## vacancy-ordered double perovskite Rb2SeBr6 [Fm-3m], +1.2% uniaxial strain along [111]
HSE06 results
volume: 35 Å³ per atom

## monoclinic CaSrN4 [C2], at 6 GPa
PET-OMAD-S (machine-learned potential) results
volume: 13 Å³ per atom

## Sr2CuO2Cl2 [I4/mmm], +3% uniaxial strain along [110]
PBEsol results
volume: 17 Å³ per atom
experimental value: unstrained Sr2CuO2Cl2 (I4/mmm): volume 17.63 Å³/atom (diffraction)

## monoclinic InAgS2O8 [C2/m]
PBEsol results
volume: 14 Å³ per atom

## tetragonal Cu3Pt5 [P4/mmm]
r2SCAN+SOC results
volume: 14 Å³ per atom

## orthorhombic Ge2H6Cl5SeTa [Cmc21]
rVV10 results
volume: 20 Å³ per atom

## tetragonal Sn4Ni8CaSr [I422]
PET-OMat-S (machine-learned potential) results
volume: 17 Å³ per atom

## orthorhombic SnSSe [Ima2]
PBEsol+D3 results
remark: doubtful: it relaxed to a cell whose proportions differ from the given one's by over 8%
volume: 29 Å³ per atom

## triclinic Ti7HfO16 [P1], +1% uniaxial strain along [001]
PET-MAD-S 1.6 (machine-learned potential) results
volume: 11 Å³ per atom

## Zr2Se3Te [C2/m], +0.5% uniaxial strain along [010]
HSE06+D3 results
volume: 28 Å³ per atom

## rhombohedral Co7Mo2Nb4 [R3m]
PBEsol results
volume: 13 Å³ per atom

## triclinic C4H9NO2S [P-1]
r2SCAN+D3(BJ) results
remark: doubtful: the cell isn't fully relaxed
volume: 8 Å³ per atom
experimental value: volume 8.82 Å³/atom (195 K, diffraction)

## tetragonal Sn2AlPd9 [P4/mmm]
N12 results
volume: 15 Å³ per atom

## B2 AlNi
SevenNet-0 (machine-learned potential) results
volume: 12 Å³ per atom
experimental value: volume 11.96 Å³/atom (diffraction)

## Fe4Ni2InGa [P-4m2]
r2SCAN results
volume: 13 Å³ per atom

## CdZn3O4 [R-3m], -1% biaxial strain in the (0001) plane
r2SCAN results
volume: 10 Å³ per atom

## rhombohedral Ni3Ca2As [R-3m]
PBEsol results
volume: 15 Å³ per atom

## rhombohedral MgSn2Pb2S5 [R3m]
PBEsol results
volume: 23 Å³ per atom

## tetragonal CoMn2Ge [P4/mmm], +3% biaxial strain in the (001) plane
rVV10 results
volume: 13 Å³ per atom

## Se2Br [C2/m]
SevenNet-l3i5+D3(BJ) (machine-learned potential) results
remark: doubtful: it relaxed to a cell whose proportions differ from the given one's by over 8%
volume: 26 Å³ per atom

## hexagonal TaS [P63/mmc]
LDA results
volume: 15 Å³ per atom

## hexagonal NiFeSb [P-62m]
PBEsol results
remark: not the ground state
volume: 15 Å³ per atom

## orthorhombic GeSiC [Ima2], at 3 GPa
r2SCAN+D3(BJ) results
volume: 13 Å³ per atom

## monoclinic SnTa3O8 [P2]
r2SCAN results
volume: 13 Å³ per atom

## tetragonal perovskite RuSrO3 [I4/mcm], -1.2% biaxial strain in the (100) plane
PET-OMat-S (machine-learned potential) results
volume: 12 Å³ per atom
experimental value: unstrained RuSrO3 (Pnma): volume 12.08 Å³/atom (diffraction)

## monoclinic AlRhCa2O6 [C2/m]
PBEsol results
remark: doubtful
volume: 11 Å³ per atom

## B2 PbTe, at 1.5 GPa
r2SCAN+SOC results
volume: 30 Å³ per atom
experimental value: PbTe (Fm-3m) at ambient pressure: volume 29.18 Å³/atom (diffraction)

## In4PAsSb2 [Aem2], at 0.5 GPa
MACE-MPA-0 (machine-learned potential) results
volume: 31 Å³ per atom

## Sr4Ru2CoNiSi4 [P1]
PBEsol results
volume: 23 Å³ per atom

## Zr2WGe2 [P4/mbm]
r2SCAN+SOC results
volume: 18 Å³ per atom

## tetragonal TaCd2ScO6 [P4/mmm]
PBEsol results
volume: 13 Å³ per atom

## monoclinic AuCl3 [P21/c], +2.25% biaxial strain in the (001) plane
r2SCAN+D3(BJ) results
volume: 26 Å³ per atom
experimental value: unstrained AuCl3 (P21/c): volume 26.81 Å³/atom (diffraction)